First-principles data

Q: What does PBEsol give for Ti3TaC (Pm-3m)?
A: The bulk modulus is 179 GPa.

Q: What does PBEsol give for Rb2AgAlI6 (Fm-3m)?
A: The bulk modulus is 24 GPa.

Task: estimate the PET-MAD-S 1.6 (machine-learned potential) result for WNb2C3 (Cm).
Answer: bulk modulus 257 GPa

Task: estimate the PET-MAD-S 1.6 (machine-learned potential) result for NaInSiF6 (P312).
Answer: bulk modulus 29 GPa

Task: estimate the PET-OMAD-S (machine-learned potential) result for Ca3MgAsSe2Cl (Immm).
Answer: bulk modulus 48 GPa

Q: What does PBEsol give for HfTiCN (Pmn21)?
A: The bulk modulus is 243 GPa.

Task: estimate the HSE06 result for Co2IrSi3 (P4/mmm).
Answer: bulk modulus 266 GPa

Q: What does LDA give for B3 BeTe?
A: The bulk modulus is 65 GPa.
In the lab, it shows a bulk modulus of 66.8 GPa (zinc blende (B3), powder, 300 K).

Q: What does PBEsol give for FrCs3CuBr3 (Amm2)?
A: The bulk modulus is 11 GPa.

Task: estimate the LDA result for WMo2Cr (F-43m).
Answer: bulk modulus 299 GPa

Q: What does SevenNet-0 (machine-learned potential) give for Sc3NiGa3Ge2 (P-62m)?
A: The bulk modulus is 92 GPa.

Task: estimate the PET-OMAD-S (machine-learned potential) result for PtPdIn (C2/m).
Answer: bulk modulus 167 GPa